DFT results

Crystal, Symmetry, Case, experiment, Method, Remark, Result
CuAu-I GaAlAs₂, -, under uniaxial strain of -3.6% in the [001] direction, -, GW (G₀W₀@PBE), -, calculated Eg^dir 1.661 eV
Sc₂AsP, P4/mmm, -, -, PET-OMAD-S (machine-learned potential), -, atomic volume 19.0 Å³/atom
HfWN₂, P6̄m2, -, -, PET-OMat-S (machine-learned potential), -, compression modulus 307 GPa
Al2CGe, P63/mmc, -, -, DFT-LDA, -, atomic volume 12.7 Å³/atom
L21-TiNi₂Al, -, -, "TiNi2Al (phase not stated): Young's modulus 262.3 GPa (reaction phase in brazed joint, nanoindentation)", DFT-LDA, -, D(E) averaged from about 0.2 eV below to about 0.2 eV above EF 0.837 states/eV per atom; Fermi-surface average of vF 2.926 10⁵ m/s; Voigt–Reuss–Hill shear modulus 73.71 GPa; aggregate Young's modulus Y (VRH) 196.5 GPa; elastic modulus C11 251.7 GPa; elastic modulus C12 168.8 GPa
CsZnCl₃, Pm3̄m, -, -, MACE-MPA-0+D3(BJ) (machine-learned potential), -, compression modulus 41 GPa
TiAlN₂, P4/nmm, -, -, MACE-MPA-0 (machine-learned potential), -, formation energy per atom -1.42 eV atom⁻¹
Hg2STe, P-4m2, on the lattice of Cd2STe, -, DFT (PBEsol), -, calculated Eg 0.00 eV
WRuGe₂, Fm3̄m, -, -, DFT (PBE), without LO-TO splitting, highest optical phonon frequency at Γ 201 cm⁻¹
rock-salt CaTe, Fm-3m, -3% biaxial strain in the (111) plane, unstrained CaTe (Fm-3m): volume 31.93 Å³/atom (diffraction), TPSS, -, atomic volume 31.4 Å³/atom
CaCuO2, P4/mmm, at 5 GPa, -, DFT (PBEsol), -, atomic volume 11.1 Å³/atom
Mg₂FeF₆, Fm3̄m, -, -, r2SCAN meta-GGA, -, calculated Eg 0.00 eV